Computed values

Crystal  Symmetry  System  Functional  Volume [Å³/atom]  observed
rhombohedral NiPd  R-3m, No. 166  relaxed from the CuPt structure type  MEAM (force field)  13  -
Be4TiV  F-43m  -  CHGNet 0.3.0 (machine-learned potential)  10  -
trigonal ZrHf2S5Se  P3m1, No. 156  +0.75% (0001) biaxial strain  MACE-MPA-0+D3(BJ) (machine-learned potential)  22  -
tetragonal Sb2S2Te  I4/mmm, No. 139  P = 6 GPa  DFT (PBE)  23  -
monoclinic Ni8GeSi7  Pm, No. 6  -  DFT (PBEsol)  12  -
monoclinic Lu2C2O7  C2/m, No. 12  -  SevenNet-l3i5 (machine-learned potential)  11  -
M'-yttrium orthotantalate  P2/c, No. 13  -3% (100) biaxial strain  MACE-MPA-0 (machine-learned potential)  12  unstrained YTaO4 (P2/c): volume = 12.25 Å³/atom (diffraction)
NaLiSe2  P-6m2  -  PET-OMAD-S+D3(BJ) (machine-learned potential)  20  -
trigonal InB5N6  P3m1, No. 156  -  r2SCAN+D3(BJ)  11  -
tetragonal In2SbBi  P4mm, No. 99  -  PBE+D3(BJ)  28  -
Mo4Mn2Ru7  R-3m  -  DFT (PBE)  15  -
Al3GaP4  P-43m  -  GFN1-xTB (tight binding)  22  -
trigonal ScRhLi2O4  P-3m1, No. 164  -  DFT (PBEsol)  12  -
LiNiP3O9  R3  -  MACE-MPA-0 (machine-learned potential)  14  -
Mg2SmMn9  P63/mmc  -  DFT (PBE)  15  -
cubic Si5Ge3  P-43m, No. 215  -3% (110) biaxial strain  GFN1-xTB (tight binding)  22  -
tetragonal Mn2OSe  P-4m2, No. 115  -  PET-OMat-S (machine-learned potential)  20  -
orthorhombic LaScO3  Pnma  +1.5% uniaxial strain along [001]  DFT (PBEsol)  13  unstrained LaScO3 (Pnma): volume = 13.31 Å³/atom (diffraction)
monoclinic ZnPb2S2Se  Cm, No. 8  -  DFT-LDA  24  -
orthorhombic SnTi2Ba3O9  Cmmm, No. 65  under uniaxial strain of -2.4% in the [100] direction  r2SCAN meta-GGA  13  -
hexagonal MoNb5N6  P-6m2, No. 187  +0.8% (0001) biaxial strain  DFT (PBEsol)  11  -
cubic dimagnesium silicate (Mg2SiO4)  Fd-3m, No. 227  -  MACE-MPA-0 (machine-learned potential)  10  volume = 9.36 Å³/atom (diffraction)
rhombohedral Zn4CdS4Te  R3m, No. 160  +2% (0001) biaxial strain  DFT (PBE)  24  -
tetragonal WNbSr2O6  P4/m, No. 83  -  DFT-LDA  12  -